PBEsol run on bcc W, zinc on a lattice site, site fraction 1/32 finished: D(E) averaged from about 0.4 eV below to about 0.4 eV above EF = 0.445 states/eV per atom
MACE-MPA-0 (machine-learned potential) run on LaLuTa₂O₈ in P2, No. 3 finished: atomic volume = 13.3 Å3/atom
PBEsol run on millerite (NiS) in R3m finished: D(E) averaged from about 0.4 eV below to about 0.4 eV above EF = 0.512 states/eV per atom
MACE-MPA-0 (machine-learned potential) run on Cd₃MgZn₂O₆(101̄0) in P31m, No. 157, film 5.1 angstroms in thickness finished: E_surf = 0.68 J/m2
PBEsol run on TaMoN₂ in P3̄m1, No. 164, oxygen dopant on a nitrogen site, site fraction 1/18 finished: substitution energy = -0.85 eV
rev-vdW-DF2 run on CdH2O2 in P-3m1, sheet, 3 layers finished: calculated bandgap energy = 1.79 eV [experiment: CdH2O2 (P-3m1): band gap = 4.45 eV (nanostructure, 40 nm, optical absorption)]
PBE run on AlB4Sb5 in Cm, P substituting for Sb (site 2 of 5), 1 in 15 finished: D(E) averaged from about 0.4 eV below to about 0.4 eV above EF = 0.135 states/eV per atom
HSE06@PBE run on Si₄H, ultrathin sheet, outermost H replaced by F finished: calculated Eg (direct) = 2.202 eV